Simulation summary

When InGaO3 (R3c) is calculated with GGA-PBEsol, the lattice constant a is 5.267 Å, the lattice constant c is 13.81 Å, the density is 6.982 g/cm³ and the mean distance to the nearest neighbour is 1.980 Å.

We ran GGA-PBE on TaSiC2 (P63mc) (at 6 GPa) and found that its lattice constant a is 3.180 Å, its lattice constant c is 11.02 Å, its density is 8.016 g/cm³, its mean distance to the nearest neighbour is 1.949 Å, its shortest distance from C to its first shell of neighbours is 1.916 Å and its longest distance from C to its first shell of neighbours is 2.153 Å.

We ran GGA-PBEsol on PbHgSTe (P4/mmm) and found that its lattice constant a is 4.124 Å, its lattice constant c is 6.332 Å, its density is 8.749 g/cm³ and its mean distance to the nearest neighbour is 2.916 Å.

When TiGe2O6 (C2) (-2% biaxial strain in the (010) plane) is calculated with GGA-PBE, the lattice constant a is 9.470 Å, the lattice constant b is 5.150 Å, the lattice constant c is 5.758 Å, the density is 3.421 g/cm³, the mean distance to the nearest neighbour is 1.766 Å and the shortest distance from Ge to its first shell of neighbours is 1.752 Å.

We ran r2SCAN meta-GGA on orthorhombic GeSi2C2Sn (Imm2) and found that its lattice constant a is 3.113 Å, its lattice constant b is 11.48 Å, its lattice constant c is 4.973 Å, its density is 5.074 g/cm³ and its mean distance to the nearest neighbour is 2.047 Å.

We ran rev-vdW-DF2 on orthorhombic W2O5 (Cmmm) and found that its lattice constant a is 3.952 Å, its lattice constant b is 12.14 Å, its lattice constant c is 3.808 Å, its density is 8.136 g/cm³, its mean distance to the nearest neighbour is 1.914 Å and its shortest distance from O to its first shell of neighbours is 1.876 Å.

We ran GGA-PBE on monoclinic NaLiC2 (C2/c) ((001)-plane biaxial strain: -0.75%) and found that its lattice constant a is 6.392 Å, its lattice constant b is 6.149 Å, its lattice constant c is 6.167 Å, its density is 1.499 g/cm³, its mean distance to the nearest neighbour is 1.816 Å and its shortest distance from Li to its first shell of neighbours is 2.204 Å.

When trigonal CdHgSeTe (P3m1) is calculated with GGA-PBEsol, the lattice constant a is 4.467 Å, the lattice constant c is 7.305 Å, the density is 6.836 g/cm³ and the mean distance to the nearest neighbour is 2.689 Å.

When orthorhombic CeAu4Si2 (Cmmm) ((100)-plane biaxial strain: -1.5%) is calculated with GGA-PBE, the lattice constant a is 4.449 Å, the lattice constant b is 13.76 Å, the lattice constant c is 4.304 Å, the density is 12.41 g/cm³, the mean distance to the nearest neighbour is 2.559 Å and the shortest distance from Si to its first shell of neighbours is 2.327 Å.

We ran r2SCAN meta-GGA on laffittite (AgHgAsS3) ((010)-plane biaxial strain: +1.6%) and found that its lattice constant a is 6.805 Å, its lattice constant b is 11.21 Å, its lattice constant c is 7.970 Å, its density is 5.735 g/cm³, its mean distance to the nearest neighbour is 2.345 Å and its shortest distance from S to its first shell of neighbours is 2.264 Å. Experiment gives AgHgAsS3 (Cc) a = 6.643, c = 7.732 Å (X-ray diffraction, on the paper's own axes). Experiment gives unstrained AgHgAsS3 (laffittite, Cc) a density of 6.11 g/cm³.

When trigonal ReNbTe4 (P3m1) (pressure: 1.5 GPa) is calculated with rev-vdW-DF2, the lattice constant a is 3.610 Å, the lattice constant c is 13.27 Å, the density is 8.754 g/cm³, the mean distance to the nearest neighbour is 2.751 Å, the shortest distance from Nb to its first shell of neighbours is 2.790 Å and the longest distance from Nb to its first shell of neighbours is 2.792 Å.

We ran GGA-PBEsol on hexagonal ZrMn6Al3As3 (P-6m2) ((0001)-plane biaxial strain: +4.5%) and found that its lattice constant a is 5.223 Å, its lattice constant c is 8.139 Å, its density is 6.275 g/cm³, its mean distance to the nearest neighbour is 2.552 Å, its shortest distance from As to its first shell of neighbours is 2.507 Å and its longest distance from As to its first shell of neighbours is 2.800 Å.

When trigonal RhCo2 (P-3m1) ((0001)-plane biaxial strain: -1%) is calculated with GGA-PBEsol, the lattice constant a is 2.544 Å, the lattice constant c is 12.30 Å, the density is 10.64 g/cm³, the mean distance to the nearest neighbour is 2.459 Å, the shortest distance from Co to its first shell of neighbours is 2.416 Å and the longest distance from Co to its first shell of neighbours is 2.562 Å.

When La2CoSnO6 (Fm-3m) (at 2.5 GPa) is calculated with GGA-PBE, the lattice constant a is 7.939 Å, the density is 7.320 g/cm³, the mean distance to the nearest neighbour is 2.114 Å, the shortest distance from Co to its first shell of neighbours is 1.926 Å, the longest distance from Co to its first shell of neighbours is 1.926 Å and the change in volume is -4.237 %.

When hexagonal AlBN2 (P-6m2) is calculated with PBE+D3(BJ), the lattice constant a is 2.868 Å, the lattice constant c is 7.379 Å, the density is 2.079 g/cm³ and the mean distance to the nearest neighbour is 1.656 Å.

When tetragonal TiPb2TaO6 (P4/mmm) (pressure: 12 GPa) is calculated with GGA-PBE, the lattice constant a is 3.956 Å, the lattice constant c is 7.912 Å, the density is 9.914 g/cm³, the mean distance to the nearest neighbour is 2.116 Å and the mean distance from the Ti site to its 6 nearest neighbours is 1.975 Å.

We ran GGA-PBEsol on orthorhombic ScHfMo2Ga2 (Amm2) and found that its lattice constant a is 8.658 Å, its lattice constant b is 5.231 Å, its lattice constant c is 9.081 Å, its density is 8.961 g/cm³, its mean distance to the nearest neighbour is 2.715 Å and its shortest distance from Mo to its first shell of neighbours is 2.487 Å.

We ran GGA-PBE on TaNb2 (Fmmm) (-2.4% biaxial strain in the (001) plane) and found that its lattice constant a is 3.231 Å, its lattice constant b is 4.585 Å, its lattice constant c is 14.49 Å, its density is 11.34 g/cm³, its mean distance to the nearest neighbour is 2.805 Å and its shortest distance from Nb to its first shell of neighbours is 2.805 Å.

We ran GGA-PBE on monoclinic Mg2Cd3SeTe4 (Cm) (under uniaxial strain of -1.5% in the [010] direction) and found that its lattice constant a is 23.87 Å, its lattice constant b is 4.522 Å, its lattice constant c is 6.510 Å, its density is 4.791 g/cm³, its mean distance to the nearest neighbour is 2.757 Å and its shortest distance from Cd to its first shell of neighbours is 2.711 Å.

When hexagonal Ni3Sb (P6_3/mmc) ((0001)-plane biaxial strain: +0.5%) is calculated with GGA-PBEsol, the lattice constant a is 5.248 Å, the lattice constant c is 4.191 Å, the density is 9.895 g/cm³, the mean distance to the nearest neighbour is 2.567 Å, the shortest distance from Ni to its first shell of neighbours is 2.552 Å and the longest distance from Ni to its first shell of neighbours is 2.696 Å.

We ran r2SCAN meta-GGA on monoclinic Cd5ZnS5Se (P2) and found that its lattice constant a is 5.841 Å, its lattice constant b is 5.840 Å, its lattice constant c is 9.226 Å, its density is 4.820 g/cm³, its mean distance to the nearest neighbour is 2.473 Å and its β of the conventional cell is 108.4 °.

We ran r2SCAN meta-GGA on orthorhombic Sc2AlN3 (Immm) and found that its lattice constant a is 3.071 Å, its lattice constant b is 4.446 Å, its lattice constant c is 9.208 Å, its density is 4.198 g/cm³ and its mean distance to the nearest neighbour is 2.131 Å.

We ran DFT-LDA on trigonal Co2NiGe6 (P-3m1) (pressure: 9 GPa) and found that its lattice constant a is 3.871 Å, its lattice constant c is 9.408 Å, its density is 8.330 g/cm³, its mean distance to the nearest neighbour is 2.342 Å, its shortest distance from Ni to its first shell of neighbours is 2.373 Å and its longest distance from Ni to its first shell of neighbours is 2.403 Å.

We ran GGA-PBE on hexagonal Mn2P (P-62m) and found that its lattice constant a is 6.073 Å, its lattice constant c is 3.258 Å, its density is 6.743 g/cm³ and its mean distance to the nearest neighbour is 2.320 Å. Measurements on it find a = 6.092, c = 3.457 Å (hexagonal) and a density of 6.33 g/cm³.